optB88-vdW predicts that hexagonal calcium magnesium silicide (CaMgSi) (space group P6_3mc) has a calculated E_gap of 0.0 eV. In experiments on CaMgSi (Pnma), the band gap is 0.26 eV (photoemission). rSCAN gives Ga2AlNP2 (space group I-4m2) (-1.2% biaxial strain in the (001) plane) a volume per atom of 17 A^3/atom. r²SCAN gives tetragonal BeNaP (space group P4/nmm) an electron effective mass of 0.45 m_0. GGA-PBEsol predicts that tetragonal Ag2BaGe2 (space group I4/mmm) has an intrinsic resistivity at 300 K of 15 μΩ-cm. SevenNet-0 (machine-learned potential) predicts that tetragonal BaNOY (space group P4/mmm) has a ΔEf of -1.7 eV atom⁻¹. GGA-PBEsol predicts that tetragonal indium orthoarsenate (InAsO4) (space group I-4) has a static k value of 6. GGA-PBEsol gives orthorhombic ditantalum pentoxide (Ta2O5) (space group Cmmm) (remark: doubtful: two programs disagree under PBEsol) a static k value of 124. Measurements on Ta2O5 (phase not stated) find a static permittivity of 26 (approximate). MACE-MPA-0 (machine-learned potential) gives CsGeSbBr6 (space group P312) a ΔEf of -1.1 eV atom⁻¹.